Computed values

Compound  Symmetry  System  Theory  Remark  Result  measured
monoclinic Cu2ZnIn2Se5 (copper zinc indium selenide)  Cm  -  MACE-MPA-0+D3(BJ) (machine-learned potential)  -  bulk modulus 61 GPa  -
ferberite (FeWO4)  P2/c  -  optB88-vdW  -  calculated band gap 0.00 eV  -
La  Im-3m  -  r²SCAN+rVV10  -  volume 37.7 Å³ per atom  La (Fm-3m): volume 37.03 Å³/atom (diffraction)
cubic Ti3SnC (titanium tin carbide)  Pm-3m  -  OFR2  -  formation energy -0.66 eV per atom  -
tetragonal Dy-Cu-Pb compound DyCuPb  P4222  -  PET-OMat-S (machine-learned potential)  -  highest zone-centre vibration of the computed cell 141.2 cm⁻¹; energy relative to the F-43m order 353.6 meV/atom  -
rhombohedral ordered In0.5Al0.5Sb  R3m  -1% equibiaxial strain in (0001)  DFT (PBEsol)  -  electron effective mass 0.04 electron masses  -
tetragonal ZnAt2  I-42d  -  DFT (PBEsol)  -  electron effective mass 0.16 electron masses  -
tetragonal Co-Pd-Cu compound Co2Pd2Cu  I4mm  -  PBEsol+DMFT  -  largest lasting moment of a d shell in the paramagnet 1.335 μB; largest instantaneous moment of a d shell 1.802 μB; mass enhancement of the quasiparticles 3.267  -
trigonal MoCo3Si5 (molybdenum cobalt silicide)  P3m1  -  PET-OMat-S (machine-learned potential)  without LO-TO splitting  highest zone-center phonon 374 cm⁻¹  -
cubic V-Cd compound VCd3  Pm-3m  -  DFT (r2SCAN)  -  formation energy 0.16 eV per atom  -
VTaFe4  F-43m  -  DFT (PBEsol)  doubtful  volume 11.9 Å³ per atom  -
TiMnFePt  F-43m  -  DFT (r2SCAN)  doubtful  density of states within about 0.2 eV of the Fermi level 0.438 states/eV per atom; mean Fermi velocity 3.096 10⁵ m/s; spin polarisation near the Fermi level 18.84 %; shear modulus (Hill average) 58.33 GPa; Young's modulus (Hill average) 155.7 GPa; elastic constant C11 201.2 GPa  -
tetragonal AgAlPbTe4 (silver aluminum lead telluride)  I-4  -  optB88-vdW  -  density of states within about 0.2 eV of the Fermi level 0.157 states/eV per atom  -
trigonal CaB2O3F2  P31m  -  SevenNet-0 (machine-learned potential)  -  volume 9.8 Å³ per atom  -
rhombohedral Sn2MnTe4 (tin manganese telluride)  R-3m  -  rev-vdW-DF2  -  magnetic moment 0.50 μB per atom  -
rhombohedral AlGaPbBr6 (aluminum gallium lead bromide)  R3  +0.5% strain applied along the [11-20] axis  r²SCAN+D3(BJ)  doubtful: the result may have an error that comes from the set-up or the analysis  electron effective mass 1.96 electron masses  -